[PBE] LiNbO3-type zinc metagermanate, +1% equibiaxial strain in (0001): calculated minimum vertical band gap = 1.584 eV
[WC] Zn2Au (Fm-3m): atomic volume = 18.0 Å3/atom
[HSEsol] Hf3SnSe2Te6 (P3m1): calculated E_gap = 0.00 eV
[LDA] InGaN2 (P3m1), +0.75% biaxial strain in the (0001) plane: lowest Γ-point phonon frequency excluding acoustic modes (imaginary reported as negative) = 109.1 cm^-1
[SevenNet-l3i5 (machine-learned potential)] TiSiO4 (I41md): Hill shear modulus = 120.3 GPa, Young's modulus E in the Hill approximation = 307.9 GPa, C11 = 419.0 GPa, C12 = 40.57 GPa, C13 = 182.0 GPa, C33 = 521.7 GPa
[HSE06@PBE] Ga2B2N3P (Pmm2), at 2 GPa: calculated E_gap = 2.48 eV
[LDA (VWN)] cobalt monogermanide (R-3m): electronic DOS in a window of about ±0.2 eV centered on the Fermi energy = 0.891 states/eV per atom, average electron speed at the Fermi level = 3.265 10⁵ m/s, maximum local spin moment = 0.000 Bohr magnetons
[PBEsol] aluminum: incompressibility = 83 GPa; vs experiment: bulk modulus 76 GPa (fcc)
[PBEsol] lanthanum yttrium oxide (P3m1): atomic volume = 14.6 Å3/atom
[r²SCAN] Y2InAlN4 (P2/m): lowest Γ-point phonon frequency excluding acoustic modes (imaginary reported as negative) = -90.30 cm^-1
[TPSS] tungsten phosphide (Fm-3m) (remark: doubtful: it includes the strain energy of another functional's geometry): energy relative to the WC-type phase = 823.0 meV per atom
[r²SCAN] ordered Hf0.5Zr0.5O2 (R-3m) (remark: doubtful: it includes the strain energy of another functional's geometry): ΔHf = -3.79 eV per atom
[PBEsol] lithium titanium silicate (P4/nmm), -0.75% equibiaxial strain in (001): calculated E_gap = 3.37 eV
[r²SCAN] Cr2SrB2O7 (C2): maximum local spin moment = 2.740 Bohr magnetons
[PBEsol] zinc-blende SiGe (F-43m): atomic volume = 21.3 Å3/atom
[r²SCAN] Nb2ZrHfO8 (Amm2), -1% equibiaxial strain in (001): lattice parameter along the a axis = 3.530 Å, cell parameter along the b axis = 7.056 Å, cell parameter along the c axis = 10.28 Å, density = 7.565 g/cm3, average nearest-neighbor distance ⟨dNN⟩ = 2.036 Å, shortest center-to-vertex distance in the Hf coordination polyhedron = 2.036 Å
[SevenNet-l3i5 (machine-learned potential)] ScInCdO4 (R3m): lowest Γ-point phonon frequency excluding acoustic modes (imaginary reported as negative) = 58.23 cm^-1
[LDA] Sn3Co2Fe (Cmmm): total magnetic moment per atom = 0.25 μB/atom
[r²SCAN] wurtzite-derived zinc silicon nitride, +1% equibiaxial strain in (001): CBM effective mass = 0.34 m_0
[PET-MAD-S 1.6 (machine-learned potential)] Ti3TaSi4 (Pmmm), +3% equibiaxial strain in (001): atomic volume = 15.3 Å3/atom
[PBE] WP2 (P63/mmc): atomic volume = 16.8 Å3/atom; vs experiment: WP2 (Cmc21): volume 14.64 Å³/atom (diffraction)
[GFN1-xTB (tight binding)] Sn3Ge2Si (Cm), -3.6% strain applied along the [100] axis: atomic volume = 27.4 Å3/atom
[PBEsol] Ga3P2As (P3m1): hole effective mass (harmonic mean over directions) = 0.162 m_0
[PBE] Hf2ZrTiS8, sheet: ionisation energy = 6.28 eV
[PET-OMat-S (machine-learned potential)] ordered PbS0.2Te0.8 (I4/mmm): atomic volume = 33.9 Å3/atom
[PBEsol] Cu2AgI3 (I-4m2): ΔHf = -0.30 eV per atom
[PBEsol] Ni6CoMn (R-3m), external pressure of 16 GPa: change in cell volume = -6.510 %
[PBE+D3(BJ)] ordered Hf0.5Zr0.5S2 (P2/m), shear strain of +4.5% between the [010] and [100] directions: lowest Γ-point phonon frequency excluding acoustic modes (imaginary reported as negative) = 64.19 cm^-1
[PBEsol] SnMg3 (Pm-3m): atomic volume = 22.0 Å3/atom
[PBEsol] Zn7S4Se3 (R3m): ΔHf = -0.74 eV per atom
[PBEsol] cubic perovskite potassium magnesium hydride, +0.75% equibiaxial strain in (001) (remark: without LO-TO splitting): maximum zone-center phonon frequency (no LO-TO splitting) = 1238 cm^-1
[PBE] Ta2HfS5Se (P3m1) (remark: doubtful: it includes the strain energy of another functional's geometry): ΔHf = -1.21 eV per atom